## Ca₅LaN₄(100) surface (C2/m, #12), slab thickness = 15.2 Å
PBEsol results
surface energy per unit area: 0.59 J m⁻²

## CsAu₃S₂ (P3̄m1, #164)
HSE06 results
unit-cell edge length a: 6.388 angstrom
unit-cell edge length c: 5.613 angstrom
experiment: a = 6.192 Å (single crystal, single-crystal diffraction)

## Sc₃Ru₂Au (P4/mmm, #123), neutral Sc vacancy defect (13-fold site), relative to the pure elements, supercell of 24 atoms
MS-PBEl results
remark: doubtful: it includes the strain energy of another functional's geometry
ΔEf: 3.86 eV

## NbNi₂Zn₃(110) surface (P4/mmm, #123), slab thickness = 8.1 Å
r2SCAN results
surface energy per unit area: 1.84 J m⁻²

## Sc₈As₃PTe₃ (R3̄m, #166)
HSE12s results
DOS near EF (about ±0.4 eV): 0.434 states/eV per atom

## In₂PSb(110) surface (Amm2, #38), slab thickness = 6.4 Å
LDA results
DOS near EF (about ±0.2 eV): 0.406 states/eV per atom

## Ni₄Au₂Ag₃ (C2/m, #12)
r2SCAN results
net magnetization: 0.19 μ_B/atom

## Pt₅SnSb (P4/mmm, #123), Cd substitutional on Sb, site fraction 1/4
HSE06 results
remark: doubtful: it includes the strain energy of another functional's geometry
energy of substitution: 0.49 eV

## Mg₂RhSi (P6₃/mmc, #194)
r2SCAN+rVV10 results
ΔEf: -0.57 eV atom⁻¹

## Ti₃CuGa₃(001) surface (C2/m, #12), slab thickness = 13.4 Å
PET-OMat-S (machine-learned potential) results
surface energy per unit area: 1.55 J m⁻²

## Ti₂FeIr₂PdZn₂ (P4̄m2, #115)
PBEsol results
cell volume per atom: 13.5 Å³/atom

## CoAg₂Cu (P3m1, #156)
r2SCAN results
ΔEf: 0.20 eV atom⁻¹

## Ti₂AlN MAX phase, Mg substitutional on Al, site fraction 1/8
HSE06 results
DOS near EF (about ±0.4 eV): 0.338 states/eV per atom

## Mg₂PN₃ (Cmc2₁, #36), Cd substitutional on P, Cd doping level: 12.5%
PBEsol results
total spin moment ms of the cell: 3 μ_B
maximum spin magnetic moment on a single atom: 0.591 μ_B

## Hf5Ga2N3 (R-3m), neutral Ga vacancy, 40-atom cell, from the pure elements
MACE-MPA-0 (machine-learned potential) results
ΔEf: 2.07 eV

## Cd2Zn4STe4Se (Cm)
r2SCAN results
reciprocal of the direction-averaged inverse hole effective mass: 0.250 m₀
Cd₂Zn₄STe₅–Cd₂Zn₄SSe₅ mixing energy (Cm endmembers as reference): 15.20 meV per atom

## hexagonal WO3 (P6/mmm), Ag substituting for W, 1 in 6
WC results
remark: doubtful: it includes the strain energy of another functional's geometry
energy of substitution: 12.66 eV

## SrPdAgAs₂(100) surface (P4/nmm, #129), slab thickness = 8.8 Å
MS-B86bl results
remark: doubtful: it includes the strain energy of another functional's geometry
surface energy per unit area: 0.75 J m⁻²

## FeCoPt (I4mm)
PBEsol results
DOS near EF (about ±0.2 eV): 1.125 states/eV per atom
mean Fermi velocity ⟨vF⟩: 2.969 10⁵ m/s
spin polarization P close to the Fermi level: -55.67 %
maximum spin magnetic moment on a single atom: 2.767 μ_B

## Tl₂ZnF₄(001) surface (I4/mmm, #139), slab thickness = 13.8 Å
PBEsol results
ionization potential: 6.00 eV

## Ge₄S₂SeTe(112̄0) surface (R3m, #160), slab thickness = 3.9 Å
HSEsol results
ionization potential: 5.36 eV

## Mg2Zn4S5Se (P1)
PBEsol results
average electron effective mass: 0.19 m₀

## Li₃BaTa₄O₁₂ (Im3̄, #204), neutral O vacancy defect, supercell size: 40 atoms
HSE06 results
DOS near EF (about ±0.4 eV): 0.139 states/eV per atom

## Ba₃Mg₂(101) surface (P4/mmm, #123), slab thickness = 12.6 Å
r2SCAN results
average nearest-neighbour interatomic distance: 3.729 angstrom
vertical distance between the film's topmost and bottommost nuclei: 11.86 angstrom
smallest interatomic separation: 3.231 angstrom